Computed values

GGA-PBEsol run on rhombohedral germanium(II) telluride, +0.75% shear strain between [0001] and [1-100] finished: calculated VBM–CBM gap = 0.38 eV; vs experimental value: unstrained GeTe (R3m): optical gap 0.5 eV
r²SCAN0 run on MgCd2Be2Te5 (I-4m2, no. 119) finished: calculated VBM–CBM gap = 3.40 eV
B3PW91 run on Ge5HfN8 (R-3m) finished: calculated VBM–CBM gap = 2.60 eV
HSE run on MoTi5N6 (P4/mmm), on the lattice of ZrTi5N6 finished: calculated VBM–CBM gap = 0.00 eV
HSE run on HfIr2Ga (I4/mmm, no. 139), -2.4% biaxial strain in the (001) plane, other dimensions held finished: calculated VBM–CBM gap = 0.00 eV
HSE run on VCo3Al2 (P4/mmm), +2.4% uniaxial strain along [001], other dimensions held finished: calculated VBM–CBM gap = 0.00 eV
r²SCAN+D3(BJ) run on 2H-tungsten(IV) sulfide finished: calculated VBM–CBM gap = 1.12 eV; vs experimental value: band gap 1.35 eV (2H)
BEEF-vdW run on Sc4InAl (P-6m2), +4.5% shear strain between [0001] and [1-100] finished: calculated VBM–CBM gap = 0.00 eV
mBJ run on Pb4CdSe5 (I4/m) finished: calculated VBM–CBM gap = 1.29 eV
r²SCAN+D3(BJ) run on ZnSc2SnN4 (I-4, no. 82), on the lattice of ZnAl2SnN4 finished: calculated VBM–CBM gap = 3.01 eV
HSE run on InAu2AsS4 (P1, no. 1) finished: calculated VBM–CBM gap = 1.81 eV
HSEsol run on BaZn3Ga (I4mm, no. 107) finished: calculated VBM–CBM gap = 0.00 eV